Computed values

1. KRb₃Br₄F₄ (space group Amm2): r2SCAN meta-GGA orientationally averaged electronic relative permittivity εr,∞ 2.681, long-wavelength index of refraction (isotropic average) 1.637
2. C40 NbSi₂ (space group P6₄22): PBEsol+SOC calculated Eg 0.00 eV; vs observed: band gap 0 eV (a metal, no gap)
3. Li₂SOH₂ (space group Pmn2₁): DFT (PBEsol) lowest optical phonon frequency at Γ (imaginary shown as negative) 99.15 1/cm
4. ordered AlAs₀.₄Sb₀.₆ (space group R3m): HISS calculated smallest valence-to-conduction band gap at the same k-point 1.483 eV, orientationally averaged effective hole mass (harmonic average) 0.245 m_e
5. InGaPSb (space group Pmm2), ε_biax = +3% in the (100) plane: MS0 total energy per atom referenced to zero strain 20.16 meV/atom, mean in-plane stress σ∥ (positive = tensile) 3.722 GPa
6. ScHfGe₄ (scandium hafnium germanide) (space group Pm): optB88-vdW density of states within about 0.4 eV of the Fermi energy 0.326 states/eV per atom
7. intermetallic Hf₅Cd (space group P4/mmm), uniaxial strain ∥ [100]: +1%: HSE06 hybrid DFT calculated Eg 0.00 eV
8. intermetallic Fe₂Pt₃ (space group I4/mmm): EAM (force field) (remark: without LO-TO splitting) ω_max(Γ) 231 1/cm
9. NbTaW₂Si₂ (niobium tantalum tungsten silicide) (space group Fmm2): MS-B86bl formation energy per atom -0.32 eV/atom
10. intermetallic SrMgAl (space group P4/nmm): rev-vdW-DF2 density of states within about 0.2 eV of the Fermi energy 0.681 states/eV per atom
11. intermetallic TiAuAl (space group F4̄3m): PET-MAD-S 1.6 (machine-learned potential) formation energy per atom -0.45 eV/atom
12. InI (indium iodide) (space group Cmme): DFT-LDA density of states within about 0.2 eV of the Fermi energy 0.723 states/eV per atom, mean carrier speed at the Fermi energy 3.447 10⁵ m/s
13. LaCuNiP₂ (lanthanum copper nickel phosphide) (space group I4̄m2): r2SCAN-L density of states within about 0.2 eV of the Fermi energy 0.496 states/eV per atom
14. hexagonal CrSi₂: r2SCAN meta-GGA modulus of rigidity (Hill average) 176.5 GPa, polycrystalline Young's modulus (Hill) 417.5 GPa, single-crystal elastic constant C11 454.4 GPa, single-crystal elastic constant C12 74.44 GPa, single-crystal elastic constant C13 115.2 GPa; vs observed: shear modulus 147 GPa, Young's modulus 347 GPa, C11 372.2 GPa (single crystal), C12 45.3 GPa (single crystal), C13 82.6 GPa (single crystal)
15. YPd6Ga (space group P4/mmm): MACE-MPA-0 (machine-learned potential) volume per atom 16.6 Å³ per atom
16. CaGeSeO₆ (space group P312): HSE06 hybrid DFT bulk modulus 128 GPa